Highest zone-center phonon (calculated without LO-TO splitting), by material and method

defect chalcopyrite CdAl2S4 (I-4): calculated: r2SCAN 449 cm⁻¹; PBEsol 445 cm⁻¹; PBE 431.5 cm⁻¹ | measured: 449 cm⁻¹ (single crystal, Raman scattering)
betaII-Li3VO4: calculated: PBE 821.1 cm⁻¹; PBEsol 843.6 cm⁻¹; r2SCAN 852 cm⁻¹ | measured: 884 cm⁻¹ (powder, infrared absorption)
TbMnO3 (Pnma): calculated: HSE06 678 cm⁻¹; LDA 617 cm⁻¹; r2SCAN 649 cm⁻¹ | measured: 644.4 cm⁻¹ (orthorhombic perovskite, single crystal, 300 K, far-infrared reflectivity)
scheelite-type BaWO4 (I41/a): calculated: LDA 932 cm⁻¹; PBE 904 cm⁻¹; r2SCAN 938 cm⁻¹ | measured: 926 cm⁻¹ (scheelite, single crystal, 300 K, Raman scattering); 925 cm⁻¹ (spontaneous Raman)
hexagonal La2O3 (P-3m1): calculated: HSE06 449 cm⁻¹; LDA 448.2 cm⁻¹; PBEsol 438.8 cm⁻¹ | measured: 408 cm⁻¹ (single crystal, Raman spectroscopy)
Na2PtC2 (P-3m1): calculated: r2SCAN+rVV10 1858 cm⁻¹; r2SCAN 1854 cm⁻¹ | measured: 1845 cm⁻¹ (powder, Raman)
huntite-type NdFe3(BO3)4: calculated: r2SCAN+U 1305 cm⁻¹ | measured: 1302 cm⁻¹ (powder, IR absorption in KBr)
TiS3 (P21/m): calculated: PBEsol 537 cm⁻¹; LDA 532 cm⁻¹; PBE0 595 cm⁻¹ | measured: 559 cm⁻¹ (type B, Ag diatomic stretching mode, Raman scattering); 556 cm⁻¹ (monoclinic, 300 K, Raman spectroscopy)